1. rhombohedral Bi2Se3 (R-3m), sheet, 3 layers: DFT (LDA) calculated band gap 0.35 eV; vs measured: Bi2Se3 (tetradymite-type layered, R-3m): optical gap 0.63 eV (few layers, film, 3 layers, optical absorption)
2. MoTiPdS6 (#8), 2D sheet, 2-layer-thick film: optB88-vdW calculated band gap 0.00 eV
3. PZT 50/50 (#99): PBE0 calculated band gap 3.74 eV
4. B19 IrW(001) slab, film 4.9 angstroms in thickness: DFT (r2SCAN) calculated band gap 0.00 eV
5. alpha-cristobalite silicon dioxide: HSE06@PBE calculated band gap 7.43 eV; vs measured: SiO2 (phase not stated): band gap 9.0 eV (300 K)
6. Nb2RuVO8 (#71): PBEsol+U (remark: doubtful) calculated band gap 0.00 eV
7. SiS2 (P3221): PBE0 calculated band gap 4.12 eV
8. Ge2SnSiO8 (Immm): DFT-PBE calculated band gap 1.72 eV
9. Sb6Te5Se (#156): HSE06+D3(BJ) (remark: doubtful: the step to a band edge, which was taken from another method's bands, may not hold here) calculated band gap 0.19 eV
10. Ta2YLaO8 (#3): hybrid DFT (HSE06) calculated band gap 5.56 eV
11. Ge2CSi7 (#8): DFT-PBE calculated band gap 0.00 eV
12. Hf2TaC3 (C2/m), (100) surface, 20.4 Å film: DFT-PBE calculated band gap 0.00 eV
13. Cd4CsAs3 (#12): DFT-PBE calculated band gap 0.00 eV
14. SnPtS4 (P2/m), sheet, 2 layers: hybrid DFT (HSE06) calculated band gap 2.11 eV
15. C14 ScMn2 (P63/mmc), (10-10) surface, 12.6 Å film: DFT-PBEsol (remark: doubtful) calculated band gap 0.00 eV
16. CdBiO2Cl (P21/m), sheet, 2 layers: HSE06@PBE calculated band gap 4.06 eV